Calculated properties

CuZnV2O7 in C2 by hybrid DFT (HSE06) -> calculated E_g^dir 3.60 eV
C6H14N4O6 in P2_1/c by hybrid DFT (HSE06) -> calculated E_g^dir 4.71 eV, calculated band gap with SOC 4.71 eV
Li2SrSe2 in P-3m1 by hybrid DFT (HSE06) -> calculated E_g^dir 4.07 eV, calculated band gap with SOC 3.68 eV, calculated E_g^dir (with SOC) 3.93 eV
BaCu2GeS4 in I222 by hybrid DFT (HSE06) -> calculated E_g^dir 1.73 eV, calculated band gap with SOC 1.73 eV [measured: BaCu2GeS4 (P3121): band gap 2.47 eV (powder)]
Sr6Si2NCl in Fm-3m by hybrid DFT (HSE06) -> calculated E_g^dir 0.47 eV, calculated band gap with SOC 0.46 eV, calculated E_g^dir (with SOC) 0.46 eV
MgPu2O8 in C2/m by DFT (r2SCAN) -> calculated E_g^dir 1.84 eV, calculated band gap with SOC 1.18 eV
Li2PbGeS4 in I-42m by hybrid DFT (HSE06) -> calculated E_g^dir 3.09 eV, calculated band gap with SOC 2.14 eV, calculated E_g^dir (with SOC) 2.19 eV [measured: band gap 2.41 eV (tetragonal)]
GdBi2O4Br in P4/mmm by hybrid DFT (HSE06) -> calculated E_g^dir 2.83 eV, calculated band gap with SOC 2.02 eV
AuAlS2 in Ibam by hybrid DFT (HSE06) -> calculated E_g^dir 2.44 eV, calculated band gap with SOC 1.81 eV, calculated E_g^dir (with SOC) 2.19 eV
K2ThSeS2 in C2/m by hybrid DFT (HSE06) -> calculated E_g^dir 3.74 eV, calculated band gap with SOC 3.58 eV, calculated E_g^dir (with SOC) 3.69 eV
InGa3Sb4 in P-43m by GW (G0W0 from HSE06) -> calculated E_g^dir 0.61 eV, QP renormalization factor Z_VBM 0.77, renormalisation factor Z at the conduction-band minimum 0.78 [measured: Ga0.75In0.25Sb (alloy, F-43m): band gap 0.5 eV (polycrystal, 300 K, electrical and optical)]
CaIn2ZrO6 in R3 by hybrid DFT (HSE06) -> calculated E_g^dir 4.30 eV, calculated band gap with SOC 4.27 eV
half-Heusler HfIrSb by DFT (r2SCAN) -> calculated E_g^dir 1.32 eV, calculated band gap with SOC 1.17 eV
Rb3Pu3NbS8 in R-3m by hybrid DFT (HSE06) -> calculated E_g^dir 1.20 eV
TlAg2YBr6 in R3 by hybrid DFT (HSE06) -> calculated E_g^dir 3.65 eV, calculated band gap with SOC 3.53 eV, calculated E_g^dir (with SOC) 3.62 eV
LuCrOS2 in C2/m by hybrid DFT (HSE06) -> calculated E_g^dir 1.99 eV
Rb3BiNp2Te6 in C2/m by hybrid DFT (HSE06) -> calculated E_g^dir 2.36 eV
Cs2ThBr5Cl in I4mm by hybrid DFT (HSE06) -> calculated E_g^dir 5.24 eV, calculated band gap with SOC 5.11 eV, calculated E_g^dir (with SOC) 5.11 eV
Cs2AgTaS4 in Fddd by hybrid DFT (HSE06) -> calculated E_g^dir 3.64 eV, calculated band gap with SOC 3.47 eV, calculated E_g^dir (with SOC) 3.62 eV
KMnPuSe3 in Cmcm by hybrid DFT (HSE06) -> calculated E_g^dir 2.57 eV
Cs2YGaI6 in Fm-3m by hybrid DFT (HSE06) -> calculated E_g^dir 3.22 eV, calculated band gap with SOC 3.13 eV, calculated E_g^dir (with SOC) 3.13 eV
SrB2S4 in P2_1/c by GW (G0W0 from r2SCAN) -> calculated E_g^dir 4.50 eV, QP renormalization factor Z_VBM 0.79, renormalisation factor Z at the conduction-band minimum 0.81, calculated band gap with SOC 4.50 eV, calculated E_g^dir (with SOC) 4.50 eV
CuMg2F6 in P4_2/mnm by hybrid DFT (HSE06) -> calculated E_g^dir 4.51 eV
Sr2NiH5 in I4mm by DFT (r2SCAN) -> calculated E_g^dir 0.52 eV
C14H6Cl2CuN2O8 in P-1 by r2SCAN+rVV10 -> calculated E_g^dir 1.57 eV
C8H10K4O13 in C2 by hybrid DFT (HSE06) -> calculated E_g^dir 6.37 eV, calculated band gap with SOC 6.32 eV
C7H16N2O9 in P2_12_12 by r2SCAN+rVV10 -> calculated E_g^dir 3.96 eV
NiSn3F9 in Cc by r2SCAN+U -> calculated E_g^dir 0.90 eV, calculated band gap with SOC 0.72 eV
Ba2NdMoO6 in C2/m by hybrid DFT (HSE06) (remark: 4f levels left out) -> calculated E_g^dir 1.32 eV
NaLiAlF5 in C2/c by hybrid DFT (HSE06) -> calculated E_g^dir 9.43 eV, calculated band gap with SOC 9.43 eV
Na2Zn3SnP4 in Cm by DFT (r2SCAN) -> calculated E_g^dir 0.57 eV, calculated band gap with SOC 0.57 eV
Ag3RuBr2F6 in C2/m by hybrid DFT (HSE06) -> calculated E_g^dir 1.00 eV